{"formula": "CsCl-type CsI(110) slab", "case": "13.2 Å thick", "experimental value": "bulk CsI (Pm-3m): band gap = 6.2 eV", "xc": "HSE06@PBE", "calculated direct band gap [eV]": 4.231}
{"formula": "AgTlTe(010) slab", "sg": "Pnma", "case": "9.9 Å thick", "xc": "DFT (r2SCAN)", "remark": "doubtful: the cells may differ in a second way, such as a distortion that only some of them made, so their differences needn't come from the stated change", "calculated direct band gap [eV]": 1.529}
{"formula": "chalcopyrite CuAlSe2(110) slab", "sg": "I-42d", "case": "4.0 Å thick", "experimental value": "bulk CuAlSe2 (chalcopyrite, I-42d): band gap = 2.67 eV (298 K)", "xc": "r²SCAN0", "calculated direct band gap [eV]": 4.546}
{"formula": "zinc blende SnC", "sg": "F-43m", "xc": "WC", "calculated direct band gap [eV]": 1.063}
{"formula": "A-La2O3(11-20) slab", "case": "3.9 Å thick", "experimental value": "La2O3 (C-form, Ia-3): optical gap = 5.6 eV (film, onset of strong absorption, UV absorption edge)", "xc": "HSE06@PBE", "calculated direct band gap [eV]": 4.417}
{"formula": "MgS2", "sg": "R-3m", "case": "(11-20) surface, 5.9 Å film", "xc": "rVV10", "calculated direct band gap [eV]": 1.385}
{"formula": "skippenite (Bi2Se2Te)", "case": "atomically thin sheet, 3 layers thick", "experimental value": "bulk Bi2Se2Te (alloy, R-3m): band gap = 0.25 eV (ARPES at 10-80 K)", "xc": "HSE06@PBE", "calculated direct band gap [eV]": 1.069}
{"formula": "Ga2Al3P3As2", "sg": "R3m", "xc": "PBE+D3", "calculated direct band gap [eV]": 1.187}
{"formula": "BiSbTe3", "sg": "P2_1/m", "case": "atomically thin sheet, 2 layers thick", "xc": "PBEsol+D3(BJ)", "calculated direct band gap [eV]": 0.515}
{"formula": "quartz-type GeO2(0001) slab", "case": "9.6 Å thick", "experimental value": "bulk GeO2 (hexagonal, quartz type, P3121): band gap = 6.6 eV", "xc": "DFT (r2SCAN)", "calculated direct band gap [eV]": 3.986}
{"formula": "InS", "sg": "P63/mmc", "experimental value": "InS (Pnnm): smallest direct gap = 2.45 eV (single crystal, 290 K, electroreflectance)", "xc": "WC", "calculated direct band gap [eV]": 0.670}
{"formula": "SiSe2", "sg": "I-42d", "case": "(110) surface, 10.6 Å film", "xc": "DFT (r2SCAN)", "calculated direct band gap [eV]": 2.249}